Computed values

## V2MoO6 (vanadium molybdenum oxide) [No. 162]
MACE-MPA-0 (machine-learned potential) results
remark: without LO-TO splitting
top optical phonon: 443 cm⁻¹

## IrPtCuAl3 [Pmm2]
PBEsol results
energy of formation: -0.18 eV per atom

## rock-salt YSe [No. 225]
PBEsol results
volume: 23.0 Å³ per atom
measured: volume = 23.19 Å³/atom (diffraction)

## YCr3Ni2 intermetallic [No. 191]
RPA@PBEsol results
remark: doubtful: it includes the strain energy of another functional's geometry
energy of formation: 0.12 eV per atom

## Al [No. 225], +3.38% shear strain between [001] and [110]
PBEsol results
density of states within about 0.2 eV of the Fermi level: 0.385 states/eV per atom
mean Fermi velocity: 14.72 10⁵ m/s
energy relative to the unstrained cell: 3.071 meV/atom
shear stress: 2.060 GPa

## Ba2Se3 (barium selenide) [No. 2]
rMS-RPBEl results
volume: 35.4 Å³ per atom

## ordered TaSe0.25S2.75 [No. 6], +1% biaxial strain in the (010) plane
SG4 results
density of states within about 0.4 eV of the Fermi level: 0.189 states/eV per atom

## O2 Si1 [No. 14], -1% biaxial strain in the (001) plane
PBEsol results
energy relative to the unstrained cell: 0.475 meV/atom
mean in-plane stress, positive in tension: -0.551 GPa